First-principles data

Q: What does r2SCAN+D3(BJ) give for B1 sodium bromide (ε_biax = -0.75% in the (111) plane)?
A: The volume per atom is 25.4 Å³/atom.
Experimentally, unstrained NaBr (Fm-3m) has a volume of 26.64 Å³/atom (diffraction).

Q: What does DFT (PBE) give for Cl₂SSr₂ in Ibam, orthorhombic?
A: The volume per atom is 33.9 Å³/atom.

Task: estimate the DFT (PBE) result for ordered In₀.₂₅Ga₀.₂₅Al₀.₅N in P4̄2m, tetragonal (under 2.5 GPa).
Answer: volume per atom 12.0 Å³/atom

Q: What does DFT (PBE) give for ScGa2AlO6 in R3 (-1.5% biaxial strain in the (0001) plane)?
A: The volume per atom is 10.0 Å³/atom.

Task: estimate the DFT (PBEsol) result for ErAs in Fm-3m (remark: not the ground state).
Answer: volume per atom 23.4 Å³/atom
Experimentally, it has a volume of 23.54 Å³/atom (diffraction).

Q: What does rigid-ion Morse (force field) give for ordered Sr₀.₅Ca₀.₅Zr₀.₅Ti₀.₅O₃ in Pmm2, orthorhombic?
A: The volume per atom is 13.0 Å³/atom.

Q: What does GFN1-xTB (tight binding) give for ordered Hf₀.₂₅Ti₀.₇₅O₂ in P2/c, monoclinic (P2/c ordering, 50% unlike pairs)?
A: The volume per atom is 10.7 Å³/atom.

Q: What does DFT (PBEsol) give for Ba₂O₆SnTi in Amm2, orthorhombic (ε_biax = -0.5% in the (001) plane)?
A: The volume per atom is 13.4 Å³/atom.